First-principles data

formula  symmetry  case  theory  computed band-gap energy [eV]  expt.
Sb2Te3  P-3m1, No. 164  +3% uniaxial strain along [1-100]  GW (G0W0 from r2SCAN)  0.49  unstrained Sb2Te3 (layered quintuple-layer structure, R-3m): band gap 0.2 eV (scanning tunneling spectroscopy)
MgIn2SnAs4  Aem2, No. 39  -  DFT-HSE06  0.68  -
C10H10Cl2CdN6O2  P-1, No. 2  +1.2% biaxial strain in the (001) plane  r2SCANh  3.70  -
Ca2CdTe3  Immm, No. 71  on the lattice of Ca2MgTe3  DFT-HSE06  1.75  -
SrCaMn8As4  P2/m  -  DFT-r2SCAN  0.00  -
Na2YBiO4  P2/m  -  DD-PBE0  3.69  -
ordered Ta0.25Nb0.75B  Pm-3m, No. 221  -1.6% uniaxial strain along [110]  DFT-PBEsol  0.00  -
SbGaS3  R3m, No. 160  -  vdW-DF2  0.62  -
ordered MoS0.75Se0.25Te  P3m1, No. 156  -  DFT-HSE06  0.00  -
Y3NbO7  Pnma, No. 62  -  DFT-PBEsol  3.06  -
TiMoRu2  P4/mmm  -0.8% biaxial strain in the (100) plane  DFT (LDA)  0.00  -
Si2HCl5  P21/c, No. 14  -  rVV10  4.63  -
C18H16O4S2  P21/c, No. 14  at 4 GPa  HSE06+D3  3.41  -
Tl2TeCl4I2  I4/m, No. 87  -  DFT-r2SCAN  2.07  -
Mn2AlB2 MAB phase  Cmmm  +2.4% biaxial strain in the (001) plane  r2SCAN+rVV10  0.00  unstrained Mn2AlB2 (Cmmm): band gap 0 eV (metallic, no gap)
W2ReTe4Se2  P3m1, No. 156  -  rVV10  0.00  -